Relaxed structures from a DFT study of Pd on Ge's site in GeO2 (P3121)

They can include metastable forms and reference structures, such as a clean host or a free molecule. Learned potentials proposed many of the starting structures, and made any amorphous part.

A periodic cell (Ge23O48Pd, charge -1, atomic moments summing to 0.9 μB), relaxed in r2SCAN with forces of up to 0.15 eV/Å left:
72
Lattice="-4.9875 -8.6387 0 -9.9751 0 0 0 0 -11.3487" pbc="T T T"
Ge -11.1 -2.034 -11.309
Ge -6.069 -1.723 -11.31
O -4.272 -4.699 -10.88
O -1.755 -0.45 -10.886
O -6.507 -0.08 -10.893
O -9.28 -4.75 -10.847
O -14.159 -7.628 -10.437
O -6.294 -2.871 -9.967
O -8.703 -7.313 -9.942
O -11.347 -3.12 -9.932
Ge -5.281 -4.238 -9.512
Ge -2.684 -0.011 -9.46
Ge -10.274 -4.428 -9.417
Pd -12.7 -8.367 -9.339
O -6.324 -5.57 -8.995
O -3.713 -1.346 -8.973
O -11.225 -5.826 -8.899
O -9.044 -1.029 -8.659
O -6.683 -8.234 -8.059
O -9.234 -3.921 -8.087
O -4.27 -3.924 -8.089
O -11.308 -8.591 -7.919
Ge -6.046 -6.653 -7.629
Ge -3.595 -2.389 -7.563
Ge -8.649 -2.332 -7.561
Ge -10.936 -6.923 -7.503
O -4.335 -6.842 -7.219
O -9.23 -6.878 -7.075
O -6.974 -2.675 -7.097
O -1.939 -2.672 -7.032
O -6.786 -6.007 -6.152
O -4.434 -1.689 -6.175
O -11.814 -6.155 -6.149
O -9.395 -1.851 -6.015
Ge -6.134 -1.898 -5.76
Ge -13.519 -6.271 -5.736
Ge -8.465 -6.206 -5.645
Ge -11.089 -2.006 -5.617
O -4.138 -4.695 -5.206
O -6.771 -0.367 -5.173
O -1.747 -0.421 -5.183
O -9.166 -4.676 -5.143
O -13.85 -7.368 -4.389
O -8.734 -7.295 -4.279
O -6.259 -2.962 -4.348
O -11.293 -3.059 -4.215
Ge -5.227 -4.295 -3.865
Ge -7.807 -0.009 -3.789
Ge -2.749 -0.017 -3.789
Ge -10.182 -4.343 -3.735
O -6.369 -5.564 -3.405
O -11.231 -5.67 -3.261
O -3.79 -1.332 -3.282
O -8.85 -1.31 -3.22
O -11.796 -8.254 -2.39
O -6.72 -8.238 -2.411
O -9.138 -3.965 -2.359
O -4.275 -3.933 -2.423
Ge -6.138 -6.626 -2.012
Ge -3.607 -2.402 -1.883
Ge -11.141 -6.719 -1.838
Ge -8.565 -2.379 -1.836
O -4.424 -6.698 -1.688
O -9.459 -6.993 -1.384
O -1.927 -2.664 -1.409
O -6.876 -2.468 -1.371
O -6.949 -5.993 -0.571
O -11.994 -5.978 -0.489
O -4.372 -1.692 -0.469
O -9.407 -1.837 -0.388
Ge -3.728 -6.295 -0.104
Ge -8.596 -6.284 -0.017

A periodic cell (Ge23O48Pd, charge -2), relaxed in r2SCAN with forces of up to 0.15 eV/Å left:
72
Lattice="-4.9875 -8.6387 0 -9.9751 0 0 0 0 -11.3487" pbc="T T T"
Ge -3.655 -6.322 -11.308
Ge -11.038 -2.183 -11.225
O -1.644 -0.565 -10.851
O -6.273 -0.003 -10.9
O -9.301 -4.825 -10.776
O -4.251 -4.705 -10.84
O -14.028 -7.598 -10.224
O -8.574 -7.344 -9.998
O -6.252 -2.803 -10.046
O -11.396 -3.308 -9.906
Pd -7.782 -0.456 -9.64
Ge -5.29 -4.191 -9.521
Ge -2.604 -0.054 -9.474
Ge -10.349 -4.641 -9.354
O -6.341 -5.524 -9.009
O -3.664 -1.365 -8.996
O -11.294 -6.065 -8.907
O -9.337 -1.299 -8.72
O -4.31 -3.887 -8.076
O -6.708 -8.203 -8.035
O -9.376 -4.128 -7.97
Ge -6.098 -6.606 -7.63
Ge -8.832 -2.476 -7.553
O -6.459 -0.202 -7.623
Ge -11.101 -7.127 -7.462
Ge -3.614 -2.363 -7.545
O -9.372 -6.996 -7.061
O -4.432 -6.837 -7.125
O -7.114 -2.71 -7.148
O -1.979 -2.657 -6.961
O -11.902 -6.174 -6.17
O -6.924 -5.946 -6.206
O -4.479 -1.61 -6.219
Ge -6.258 -1.593 -6.053
O -9.433 -1.916 -5.962
Ge -8.595 -6.202 -5.71
Ge -3.616 -6.222 -5.685
Ge -1.151 -1.983 -5.55
O -4.154 -4.598 -5.265
O -9.298 -4.686 -5.171
O -1.7 -0.36 -5.152
O -6.832 -0.212 -5.093
O -6.287 -2.741 -4.557
O -13.914 -7.263 -4.281
O -8.737 -7.235 -4.278
O -11.334 -3.038 -4.142
Ge -5.283 -4.045 -4.003
Ge -7.671 -8.524 -3.762
Ge -12.857 -8.569 -3.715
Ge -10.218 -4.34 -3.707
O -6.313 -5.387 -3.431
O -11.244 -5.664 -3.192
O -3.657 -1.243 -3.248
O -8.92 -1.232 -3.145
O -4.28 -3.82 -2.548
O -6.653 -8.04 -2.418
O -9.082 -3.955 -2.404
O -11.847 -8.222 -2.307
Ge -6.032 -6.429 -2.035
Ge -3.486 -2.393 -1.92
Ge -11.13 -6.713 -1.759
Ge -8.538 -2.371 -1.84
O -4.365 -6.652 -1.573
O -9.42 -6.976 -1.405
O -1.839 -2.737 -1.384
O -6.825 -2.409 -1.449
O -6.928 -5.845 -0.612
O -4.26 -1.726 -0.496
O -11.948 -5.926 -0.421
O -9.348 -1.967 -0.329
Ge -5.972 -1.649 -0.062
Ge -8.534 -6.281 -0.043

A periodic cell (Ge23O48Pd, charge -2), relaxed in r2SCAN with forces of up to 0.17 eV/Å left:
72
Lattice="-4.9875 -8.6387 0 -9.9751 0 0 0 0 -11.3487" pbc="T T T"
Ge -11.118 -2.04 -11.303
Ge -6.044 -1.608 -11.318
O -11.285 -8.551 -10.986
O -1.768 -0.449 -10.895
O -4.284 -4.771 -10.849
O -9.29 -4.738 -10.842
O -14.143 -7.795 -10.53
O -6.264 -2.813 -10.001
O -8.689 -7.288 -9.949
O -11.364 -3.116 -9.923
Pd -12.669 -8.634 -9.457
Ge -7.68 -8.638 -9.468
Ge -5.301 -4.209 -9.531
Ge -10.282 -4.422 -9.401
O -6.381 -5.516 -9.006
O -3.688 -1.359 -8.988
O -11.252 -5.809 -8.926
O -9.131 -0.805 -8.33
O -9.246 -3.857 -8.099
O -4.302 -3.901 -8.093
O -6.753 -8.188 -8.044
O -6.26 -0.09 -7.968
Ge -11.023 -7.03 -7.623
Ge -6.124 -6.599 -7.634
Ge -3.6 -2.381 -7.564
Ge -8.699 -2.259 -7.515
O -4.426 -6.765 -7.224
O -9.316 -6.881 -7.138
O -7.02 -2.698 -7.087
O -1.958 -2.689 -7.003
O -11.86 -6.252 -6.226
O -6.894 -5.979 -6.162
O -4.439 -1.676 -6.177
O -9.402 -1.997 -5.885
Ge -13.549 -6.283 -5.764
Ge -6.154 -1.874 -5.804
Ge -8.58 -6.231 -5.695
Ge -11.109 -2.063 -5.564
O -4.124 -4.693 -5.211
O -1.74 -0.457 -5.161
O -6.818 -0.367 -5.187
O -9.263 -4.721 -5.127
O -13.884 -7.368 -4.401
O -6.245 -2.932 -4.37
O -8.786 -7.341 -4.331
O -11.365 -3.115 -4.165
Ge -5.23 -4.275 -3.891
Ge -7.84 -0.006 -3.796
Ge -2.762 -0.01 -3.797
Ge -10.225 -4.381 -3.686
O -6.368 -5.546 -3.419
O -3.79 -1.327 -3.271
O -11.242 -5.721 -3.205
O -8.896 -1.282 -3.188
O -11.808 -8.288 -2.402
O -6.744 -8.197 -2.424
O -9.119 -3.956 -2.368
O -4.282 -3.936 -2.442
Ge -6.127 -6.597 -2.018
Ge -3.599 -2.419 -1.891
Ge -11.157 -6.781 -1.771
Ge -8.566 -2.365 -1.822
O -4.423 -6.687 -1.682
O -9.44 -6.968 -1.406
O -1.916 -2.675 -1.417
O -6.879 -2.408 -1.355
O -6.954 -5.964 -0.584
O -12.025 -5.952 -0.491
O -4.338 -1.738 -0.463
O -9.421 -1.867 -0.368
Ge -3.73 -6.378 -0.056
Ge -8.597 -6.263 -0.024

A periodic cell (Ge23O48Pd, charge +4, atomic moments summing to 1.7 μB), relaxed in r2SCAN with forces of up to 0.27 eV/Å left:
72
Lattice="-4.9875 -8.6387 0 -9.9751 0 0 0 0 -11.3487" pbc="T T T"
Ge -11.045 -2.034 -11.287
O -6.35 -0.231 -11.164
O -4.209 -4.464 -10.868
O -9.358 -4.736 -10.845
O -1.739 -0.457 -10.85
O -8.877 -7.438 -10.032
O -6.307 -2.805 -9.98
O -11.302 -3.026 -9.842
O -13.374 -8.22 -9.573
Ge -7.655 -8.613 -9.456
Ge -5.329 -4.23 -9.522
Ge -10.327 -4.426 -9.41
Pd -5.795 -0.035 -9.447
O -6.278 -5.641 -9.083
O -9.135 -0.431 -9.147
O -11.286 -5.863 -8.955
O -3.935 -1.13 -8.873
O -9.206 -4.166 -8.069
O -4.367 -3.88 -8.092
O -6.726 -8.182 -8.044
O -11.37 -8.446 -7.736
Ge -6.052 -6.604 -7.614
Ge -3.746 -2.35 -7.532
Ge -11.078 -6.657 -7.385
O -4.378 -6.834 -7.136
O -2.059 -2.548 -7.126
O -9.375 -6.882 -7.01
O -7.017 -2.904 -6.756
Ge -8.717 -3.271 -6.675
O -6.857 -5.908 -6.191
O -9.548 -1.826 -6.165
O -4.549 -1.611 -6.162
O -11.944 -5.912 -6.085
Ge -3.658 -6.208 -5.651
Ge -1.275 -1.882 -5.695
Ge -8.475 -6.274 -5.643
Ge -6.149 -1.943 -5.531
O -9.127 -4.554 -5.304
O -6.869 -0.383 -5.168
O -1.8 -0.284 -5.215
O -4.255 -4.629 -5.132
O -13.872 -7.265 -4.261
O -11.413 -3.018 -4.336
O -8.744 -7.207 -4.19
O -6.178 -2.895 -4.037
Ge -12.87 -8.629 -3.771
Ge -7.767 -8.628 -3.78
Ge -10.297 -4.266 -3.843
Ge -5.288 -4.368 -3.745
O -11.168 -5.746 -3.537
O -3.753 -1.417 -3.384
O -6.389 -5.632 -3.263
O -8.9 -1.344 -3.285
O -9.266 -3.994 -2.458
O -11.84 -8.25 -2.384
O -6.797 -8.335 -2.339
O -4.118 -4.085 -2.282
Ge -11.111 -6.689 -2.035
Ge -6.244 -6.74 -1.881
Ge -8.669 -2.425 -1.913
Ge -3.476 -2.363 -1.94
O -6.975 -2.737 -1.502
O -9.51 -7.017 -1.409
O -4.544 -6.817 -1.401
O -1.856 -2.705 -1.387
Ge -3.71 -5.37 -0.904
O -11.984 -5.726 -0.813
O -4.392 -1.777 -0.573
O -7.027 -6.029 -0.472
O -9.367 -1.814 -0.411
Ge -6.093 -2.018 -0.203
Ge -8.707 -6.26 -0.043

A periodic cell (Ge23O48Pd, charge +4, atomic moments summing to 3.5 μB), relaxed in r2SCAN with forces of up to 0.27 eV/Å left:
72
Lattice="-4.9875 -8.6387 0 -9.9751 0 0 0 0 -11.3487" pbc="T T T"
Ge -11.066 -1.965 -11.304
O -6.336 -0.429 -11.094
O -9.351 -4.671 -10.883
O -4.186 -4.57 -10.85
O -1.826 -0.426 -10.845
O -8.886 -7.3 -9.952
O -6.299 -2.95 -10.01
O -11.315 -2.977 -9.874
Ge -7.784 -8.58 -9.462
O -13.305 -8.301 -9.548
Ge -10.321 -4.364 -9.451
Ge -5.307 -4.344 -9.508
Pd -6.169 -0.26 -9.277
O -6.271 -5.733 -9.057
O -9.111 -0.472 -9.104
O -11.291 -5.773 -8.945
O -4.105 -1.107 -8.924
O -9.215 -4.103 -8.092
O -4.359 -3.905 -8.093
O -6.787 -8.261 -8.043
O -11.484 -8.285 -7.593
Ge -6.071 -6.706 -7.591
Ge -3.792 -2.335 -7.589
Ge -10.995 -6.523 -7.38
O -2.095 -2.493 -7.189
O -4.377 -6.894 -7.145
O -9.309 -6.796 -7.013
O -7.027 -2.859 -6.771
Ge -8.726 -3.24 -6.682
O -6.805 -5.947 -6.155
O -9.576 -1.801 -6.187
O -4.561 -1.611 -6.189
O -11.929 -5.84 -6.093
Ge -3.639 -6.209 -5.693
Ge -1.31 -1.861 -5.742
Ge -8.435 -6.242 -5.604
Ge -6.136 -1.96 -5.513
O -9.093 -4.515 -5.296
O -4.261 -4.639 -5.167
O -1.822 -0.27 -5.223
O -6.838 -0.391 -5.149
O -11.428 -3.006 -4.382
O -13.833 -7.241 -4.28
O -8.757 -7.203 -4.18
O -6.166 -2.93 -4.038
Ge -12.842 -8.599 -3.761
Ge -7.777 -8.627 -3.777
Ge -5.273 -4.407 -3.763
Ge -10.286 -4.215 -3.845
O -11.124 -5.714 -3.543
O -3.764 -1.421 -3.391
O -6.389 -5.651 -3.269
O -8.874 -1.31 -3.273
O -9.263 -3.941 -2.457
O -11.796 -8.22 -2.392
O -6.807 -8.341 -2.336
O -4.086 -4.127 -2.306
Ge -11.055 -6.665 -2.046
Ge -3.422 -2.407 -1.988
Ge -6.255 -6.745 -1.871
Ge -8.665 -2.38 -1.887
O -6.966 -2.734 -1.516
O -9.473 -6.997 -1.382
O -4.545 -6.852 -1.423
O -1.785 -2.669 -1.445
Ge -3.692 -5.42 -0.92
O -11.961 -5.73 -0.826
O -4.301 -1.904 -0.564
O -7.009 -5.996 -0.471
O -9.374 -1.736 -0.401
Ge -5.991 -2.164 -0.214
Ge -8.688 -6.224 -0.005

A periodic cell (Ge23O48Pd, charge -1, atomic moments summing to 0.9 μB), relaxed in r2SCAN with forces of up to 0.16 eV/Å left:
72
Lattice="-4.9875 -8.6387 0 -9.9751 0 0 0 0 -11.3487" pbc="T T T"
Ge -3.673 -6.317 -11.342
Ge -11.036 -1.984 -11.294
O -6.352 -0.071 -11.024
O -1.699 -0.402 -10.87
O -9.273 -4.715 -10.836
O -4.276 -4.723 -10.845
O -14.027 -7.583 -10.205
O -8.726 -7.303 -9.968
O -6.248 -2.804 -10.036
O -11.324 -3.067 -9.931
Pd -7.741 -0.343 -9.612
Ge -7.687 -8.628 -9.476
Ge -5.306 -4.21 -9.512
Ge -10.289 -4.407 -9.415
O -11.318 -5.762 -8.97
O -6.382 -5.514 -8.991
O -3.723 -1.334 -9.001
O -9.195 -1.041 -8.493
O -11.518 -8.565 -8.065
O -4.311 -3.888 -8.082
O -6.767 -8.187 -8.046
O -9.276 -3.962 -8.045
Ge -11.095 -6.924 -7.636
Ge -6.138 -6.605 -7.617
Ge -3.623 -2.355 -7.571
Ge -8.74 -2.366 -7.466
O -4.45 -6.818 -7.181
O -9.396 -6.942 -7.13
O -7.027 -2.673 -7.088
O -1.978 -2.642 -7.012
O -11.892 -6.185 -6.216
O -6.951 -5.979 -6.173
O -4.49 -1.643 -6.207
O -9.435 -1.96 -5.884
Ge -13.578 -6.265 -5.742
Ge -8.635 -6.239 -5.712
Ge -6.169 -1.924 -5.745
Ge -1.176 -2.012 -5.564
O -9.286 -4.707 -5.154
O -4.173 -4.675 -5.229
O -6.832 -0.389 -5.199
O -1.738 -0.393 -5.169
O -13.854 -7.329 -4.352
O -8.812 -7.317 -4.316
O -6.252 -2.965 -4.316
O -11.387 -3.077 -4.174
Ge -12.808 -8.631 -3.792
Ge -7.752 -8.611 -3.799
Ge -5.202 -4.291 -3.843
Ge -10.238 -4.343 -3.713
O -6.304 -5.576 -3.354
O -3.744 -1.347 -3.312
O -11.268 -5.676 -3.231
O -8.876 -1.267 -3.184
O -11.763 -8.276 -2.414
O -6.76 -8.207 -2.399
O -4.169 -3.964 -2.445
O -9.149 -3.941 -2.373
Ge -6.108 -6.633 -1.953
Ge -3.468 -2.433 -1.947
Ge -11.141 -6.742 -1.82
Ge -8.541 -2.371 -1.844
O -4.419 -6.81 -1.539
O -9.439 -6.946 -1.409
O -1.792 -2.629 -1.429
O -6.835 -2.506 -1.441
O -11.977 -5.972 -0.478
O -6.943 -5.966 -0.543
O -4.243 -1.761 -0.521
O -9.32 -1.796 -0.35
Ge -5.949 -1.728 -0.099
Ge -8.6 -6.25 -0.021

A periodic cell (Ge23O48Pd, charge +1, atomic moments summing to 0.9 μB), relaxed in r2SCAN with forces of up to 0.16 eV/Å left:
72
Lattice="-4.9875 -8.6387 0 -9.9751 0 0 0 0 -11.3487" pbc="T T T"
Ge -13.514 -6.379 -11.27
Ge -10.923 -1.914 -11.262
O -6.534 -0.29 -11.153
O -9.231 -4.711 -10.834
O -1.582 -0.341 -10.806
O -4.26 -4.861 -10.718
O -8.802 -7.376 -10.042
O -6.212 -2.818 -10.03
O -13.638 -7.533 -9.881
O -11.246 -3.012 -9.919
Pd -7.686 -0.548 -9.662
Ge -10.292 -4.421 -9.458
Ge -2.729 -0.006 -9.494
Ge -5.327 -4.281 -9.431
O -11.394 -5.738 -9.057
O -3.742 -1.373 -9.047
O -6.452 -5.539 -8.947
O -9.108 -1.279 -8.641
O -11.584 -8.549 -8.247
O -6.835 -8.214 -8.036
O -9.322 -4.087 -8.009
O -4.343 -3.899 -8.024
Ge -11.223 -6.847 -7.695
Ge -3.652 -2.344 -7.576
Ge -6.262 -6.627 -7.549
Ge -8.756 -2.547 -7.384
O -9.552 -6.988 -7.138
O -4.582 -6.854 -7.093
O -7.034 -2.695 -7.059
O -2.009 -2.605 -6.996
O -12.011 -6.196 -6.266
O -7.117 -5.955 -6.167
O -4.534 -1.593 -6.244
O -9.503 -1.799 -5.985
Ge -8.801 -6.217 -5.724
Ge -3.702 -6.241 -5.699
Ge -6.168 -1.943 -5.698
Ge -1.245 -1.886 -5.576
O -6.901 -0.401 -5.266
O -9.392 -4.631 -5.216
O -4.194 -4.627 -5.2
O -1.78 -0.259 -5.196
O -13.839 -7.277 -4.272
O -8.916 -7.252 -4.292
O -6.238 -2.947 -4.252
O -11.369 -2.912 -4.143
Ge -12.778 -8.6 -3.804
Ge -7.776 -8.493 -3.796
Ge -5.143 -4.239 -3.756
Ge -10.252 -4.218 -3.722
O -3.702 -1.288 -3.319
O -6.168 -5.568 -3.24
O -11.301 -5.544 -3.248
O -8.816 -1.241 -3.15
O -11.662 -8.232 -2.486
O -6.771 -8.163 -2.387
O -9.147 -3.892 -2.371
O -4.054 -3.904 -2.399
Ge -3.306 -2.365 -1.988
Ge -11.078 -6.674 -1.919
Ge -6.043 -6.652 -1.859
Ge -8.478 -2.355 -1.83
O -9.395 -6.908 -1.458
O -6.763 -2.626 -1.493
O -1.64 -2.534 -1.423
O -4.406 -7.025 -1.321
O -11.89 -6.025 -0.481
O -6.9 -5.963 -0.473
O -4.131 -1.75 -0.526
O -9.161 -1.739 -0.261
Ge -5.826 -1.912 -0.185
Ge -8.578 -6.253 -0.038

A periodic cell (Ge23O48Pd, charge +2), relaxed in r2SCAN with forces of up to 1.32 eV/Å left:
72
Lattice="-4.9875 -8.6387 0 -9.9751 0 0 0 0 -11.3487" pbc="T T T"
Ge -8.618 -6.231 -11.336
Ge -11.001 -1.956 -11.191
O -6.532 -0.194 -11.06
O -9.312 -4.691 -10.866
O -1.783 -0.391 -10.878
O -4.061 -4.492 -10.805
O -6.278 -2.899 -9.99
O -8.797 -7.288 -9.944
O -11.409 -3.149 -9.942
Pd -12.555 -8.629 -9.501
Ge -7.752 -8.614 -9.462
Ge -5.253 -4.249 -9.516
Ge -10.321 -4.434 -9.441
O -9.347 -0.11 -9.329
O -6.187 -5.686 -9.117
O -9.84 -1.308 -9.091
O -11.304 -5.814 -8.969
O -3.809 -1.315 -9.005
O -9.169 -4.154 -8.11
O -6.811 -8.19 -8.021
O -4.336 -3.926 -8.043
O -11.551 -8.474 -7.9
Ge -6.075 -6.642 -7.634
Ge -3.664 -2.365 -7.605
Ge -11.069 -6.807 -7.524
O -4.41 -6.873 -7.108
O -2.004 -2.631 -7.07
O -9.38 -6.971 -7.043
O -6.99 -2.886 -6.795
Ge -8.695 -3.228 -6.738
O -11.878 -6.03 -6.164
O -6.895 -5.875 -6.248
O -4.466 -1.634 -6.206
O -9.499 -1.801 -6.137
Ge -8.517 -6.261 -5.713
Ge -13.557 -6.228 -5.688
Ge -1.238 -1.871 -5.691
Ge -6.076 -1.929 -5.598
O -9.115 -4.531 -5.341
O -6.803 -0.387 -5.192
O -1.765 -0.268 -5.221
O -4.131 -4.639 -5.122
O -13.789 -7.266 -4.273
O -11.318 -2.949 -4.277
O -8.7 -7.171 -4.221
O -6.091 -2.877 -4.093
Ge -12.766 -8.613 -3.78
Ge -7.722 -8.58 -3.782
Ge -10.185 -4.199 -3.822
Ge -5.166 -4.315 -3.748
O -11.067 -5.672 -3.515
O -6.272 -5.58 -3.276
O -3.692 -1.359 -3.331
O -8.807 -1.291 -3.228
O -9.116 -3.929 -2.465
O -6.72 -8.26 -2.368
O -11.699 -8.203 -2.438
O -4.043 -4.01 -2.255
Ge -10.992 -6.654 -2.035
Ge -6.173 -6.672 -1.88
Ge -3.419 -2.276 -1.856
Ge -8.55 -2.365 -1.846
O -9.39 -6.956 -1.407
O -4.469 -6.766 -1.393
O -6.856 -2.598 -1.428
O -1.788 -2.609 -1.35
Ge -3.617 -5.326 -0.894
O -11.898 -5.706 -0.826
O -6.959 -5.932 -0.5
O -4.332 -1.67 -0.508
O -9.325 -1.767 -0.377
Ge -6.024 -1.864 -0.056

A periodic cell (Ge53O108Pd, charge -2), relaxed in r2SCAN with forces of up to 0.27 eV/Å left:
162
Lattice="7.4813 -4.3193 -11.3487 0 8.6387 -11.3487 7.4813 4.3193 11.3487" pbc="T T T"
O 8.111 2.56 -17.442
Ge 6.429 2.413 -16.981
O 5.766 3.981 -16.529
O 6.187 1.365 -15.574
O 8.795 5.637 -15.575
O 3.731 5.711 -15.61
Ge 7.249 0.047 -15.086
Ge 9.813 4.293 -15.08
Ge 4.767 4.37 -15.125
O 6.327 7.227 -14.698
O 11.207 7.34 -14.573
O 8.721 3.029 -14.538
O 8.255 0.413 -13.692
O 5.81 4.678 -13.739
O 10.861 4.689 -13.692
Ge 6.47 6.235 -13.243
Ge 11.441 6.271 -13.187
Ge 8.861 1.967 -13.134
O 3.137 6.109 -12.77
O 5.568 1.737 -12.725
O 8.144 5.977 -12.738
O 5.68 6.985 -11.877
O 8.007 2.748 -11.797
O 10.604 6.948 -11.784
Ge 3.938 7.096 -11.491
Ge 8.875 -1.728 -11.252
Ge 6.332 2.484 -11.309
Ge 8.92 6.702 -11.331
O 8.142 -0.102 -10.992
O 5.651 4.058 -10.925
O 8.255 8.261 -10.866
O 10.763 3.928 -10.794
O 13.656 8.247 -10.534
O 13.628 5.472 -9.957
O 3.776 6.037 -10.04
O 11.223 1.299 -9.857
O 6.148 1.449 -9.896
O 8.738 5.673 -9.906
O 8.482 -2.332 -9.673
Ge 4.644 4.584 -9.565
Ge 7.197 0.065 -9.502
Ge 9.75 4.321 -9.408
Ge 7.27 8.638 -9.446
Ge 12.339 8.649 -9.398
Pd 1.201 8.714 -9.314
O 3.589 3.261 -8.999
O 1.105 6.781 -9.033
O 11.309 7.286 -8.976
O 6.045 -1.152 -8.923
O 8.687 3.016 -8.917
O 6.189 7.371 -8.906
O 5.708 4.755 -8.151
O 2.879 8.853 -8.168
O 8.18 0.394 -8.059
O 3.307 0.538 -8.132
O 8.345 8.952 -8.082
O 10.763 4.696 -8.01
O 13.149 9.168 -7.931
Ge 3.855 2.142 -7.647
Ge 6.341 -2.206 -7.536
Ge 8.824 1.937 -7.524
Ge 1.406 6.072 -7.49
Ge 6.348 6.267 -7.537
Ge 11.409 6.262 -7.54
O 5.515 1.863 -7.127
O 8.031 6 -7.069
O 5.375 10.108 -7.125
O 10.494 1.677 -7.027
O 13.071 6.035 -7.026
O 7.937 -2.583 -6.939
O 3.064 5.797 -6.93
O 10.552 -1.791 -6.241
O 13.032 2.593 -6.178
O 3.028 2.673 -6.172
O 10.533 6.98 -6.184
O 5.49 -1.508 -6.148
O 8 2.65 -6.133
O 5.541 6.817 -6.074
Ge 3.843 -1.88 -5.684
Ge 1.364 2.416 -5.668
Ge 6.318 2.398 -5.652
Ge 11.368 2.368 -5.662
Ge 8.863 6.717 -5.688
Ge 8.922 -1.94 -5.635
Ge 3.885 6.498 -5.531
O 2.987 -0.389 -5.348
O 10.755 3.949 -5.181
O 8.211 8.272 -5.191
O 8.386 -0.336 -5.13
O 0.752 3.982 -5.147
O 3.308 8.114 -5.105
O 5.654 3.887 -5.019
O 6.167 1.228 -4.342
O 8.715 5.668 -4.275
O 6.116 9.912 -4.293
O 11.233 1.339 -4.236
O 1.159 1.394 -4.237
O 3.681 5.49 -4.093
Ge 2.179 0.02 -3.831
Ge 7.282 -0.007 -3.794
Ge 12.272 -0.011 -3.776
Ge 9.747 4.332 -3.785
Ge 7.215 8.639 -3.771
Ge 4.64 4.092 -3.551
O 8.704 3.003 -3.295
O 6.193 7.302 -3.259
O 11.189 7.366 -3.288
O 8.605 11.666 -3.286
O 13.701 3.025 -3.247
O 3.733 2.721 -3.016
O 3.408 0.181 -2.612
O 8.24 0.394 -2.362
O 13.321 0.378 -2.404
O 10.766 4.718 -2.397
O 8.275 9.035 -2.41
O 5.774 4.629 -2.287
Ge 13.963 1.937 -1.88
Ge 8.886 1.956 -1.883
Ge 6.368 6.22 -1.876
Ge 11.387 6.291 -1.899
Ge 8.942 10.598 -1.915
Ge 3.834 1.514 -1.506
O 10.57 1.718 -1.43
O 8.063 6.058 -1.413
O 5.611 1.629 -1.327
O 0.643 1.734 -1.304
O 3.04 6.006 -1.285
O 5.636 10.469 -1.331
O 13.09 2.579 -0.478
O 3.05 2.739 -0.458
O 8.09 2.67 -0.483
O 5.567 6.938 -0.467
O 10.553 6.941 -0.487
O 8.155 11.212 -0.455
O 3.543 0.159 -0.061
Ge 6.416 2.397 0.021
Ge 11.412 2.366 -0.021
Ge 8.878 6.715 0.005
Ge 3.921 6.671 0.089
Ge 6.524 10.957 0.124
O 10.789 3.92 0.503
O 5.785 3.957 0.537
O 8.303 8.271 0.577
O 11.234 1.203 1.293
O 8.68 5.605 1.362
O 6.321 1.408 1.485
Ge 4.742 4.228 1.94
Ge 9.771 4.334 1.887
Ge 7.282 8.577 1.995
O 3.692 2.904 2.351
O 8.76 2.995 2.404
O 6.226 7.2 2.365
O 5.748 4.597 3.35
O 8.177 8.773 3.507
Ge 3.679 1.682 3.642
Ge 8.854 1.911 3.795
Ge 6.381 6.176 3.791
O 10.524 1.67 4.292
O 8.039 5.934 4.329
O 7.874 2.53 5.114
Ge 6.189 2.253 5.574
O 5.674 3.859 6.118
